First-principles data

Ag2In2Se3S (No. 6) / r2SCAN / minimum distance from S to its nearest neighbors: 2.397 angstrom / d_max from S to its first coordination shell: 2.500 angstrom
CdZnSSe (No. 156), (0001) biaxial strain, ε_∥ = -2.4%, ε_⊥ = 0 / HSE06 / minimum optical phonon frequency ω_min at the Γ point (imaginary modes negative): 25.25 cm^-1
Ta4Mo3 (No. 191) / PET-OMat-S (machine-learned potential) / atomic volume: 17.6 Å³/atom
NaAu3TiS4 (No. 215) / PET-MAD-S 1.6 (machine-learned potential) / minimum optical phonon frequency ω_min at the Γ point (imaginary modes negative): 15.14 cm^-1
ScPdCuGe2 (No. 119) / r2SCAN / formation energy: -0.55 eV atom⁻¹
TiPtCu (No. 129) / PBEsol / DOS near E_F (about ±0.2 eV): 0.412 states/eV per atom / directionally averaged bare plasma frequency: 4.066 eV / basal-plane Drude plasma energy ħω_p: 4.447 eV / bare c-axis plasma frequency ω_p,c: 3.168 eV / orientation-averaged ρλ product: 14.77 10⁻¹⁶ Ω m² / basal-plane ρλ: 12.64 10⁻¹⁶ Ω m²
HfTiNbAu (P4mm) / HSE06 / formation energy: -0.23 eV atom⁻¹
Y2Fe2CSi2 (No. 12), at p = 6 GPa / HSE06 / calculated bandgap energy: 0.00 eV [measured: Y2Fe2CSi2 (C2/m) at ambient pressure: band gap 0 eV (a metal, no gap)]